Simulation summary

We ran DFT-HSE06 on a (112̄0)-oriented surface of LiSrP (P6̄m2) (d_slab = 8.5 Å) and found that its calculated energy gap is 1.01 eV.
When a (0001)-oriented surface of Ca₃Sn (P6₃/m) (d_slab = 11.0 Å) is calculated with DFT-HSE06, the calculated energy gap is 0.00 eV.
When a (001)-oriented surface of V₂MoO₆ (P4₂/mnm) (d_slab = 8.2 Å) is calculated with HSEsol, the calculated energy gap is 0.00 eV.
When the (010) surface of KSnH (P21/m) (9.2 Å film) is calculated with sX-LDA, the calculated energy gap is 0.36 eV.
When a (001)-oriented surface of body-centered cubic Ta (d_slab = 11.5 Å) is calculated with r²SCAN+SOC, the calculated energy gap is 0.00 eV. When bulk Ta (Im-3m) is measured, the band gap is 0 eV (a metal, no gap).
When a (110)-oriented surface of TaMoN (P4/nmm) (d_slab = 6.5 Å) is calculated with HSE12s, the calculated energy gap is 0.00 eV.
When K₂PbMoWO₈ (R3m) is calculated with GW (G0W0 from r²SCAN) (remark: doubtful: the step to a band edge, which was taken from another method's bands, may not hold here), the calculated energy gap is 5.37 eV.
We ran DFT-HSE06 on Mg₂Y₃Au₃Zn (Amm2) and found that its calculated energy gap is 0.00 eV.
We ran DFT-HSE06 on a (11-20) film of CdInPSe (about 8 Å thick (on the ordered crystal's own axes)) and found that its calculated energy gap is 2.14 eV.
We ran LDA (VWN) on HfZr₂Pt₃Al₃ (Amm2) and found that its calculated energy gap is 0.00 eV.
We ran M06-SX on ZnSnP2 (Fdd2) and found that its calculated energy gap is 1.88 eV. Experiment gives ZnSnP2 (chalcopyrite, I-42d) a band gap of 1.45 eV.
When In2Ga3As4Sb (Imm2) is calculated with B1WC, the calculated energy gap is 0.56 eV.
We ran HSE12s on the (11-20) surface of KLaS2 (R-3m) (4.2 Å film) and found that its calculated energy gap is 3.80 eV. When KLaS2 (R-3m) is measured, the band gap is 3.82 eV (doped, band edge in photoluminescence excitation).
When RuRh₂Pd (R3̄m) is calculated with DFT-HSE06, the calculated energy gap is 0.00 eV.
We ran DFT-r2SCAN on a (100)-oriented surface of RhCo₅Ni₂ (Pmmn) (d_slab = 4.0 Å) and found that its calculated energy gap is 0.00 eV.
We ran DFT-HSE06 on the (10-10) surface of HfZr2Co3 (P-3m1) (3.8 Å film) and found that its calculated energy gap is 0.00 eV.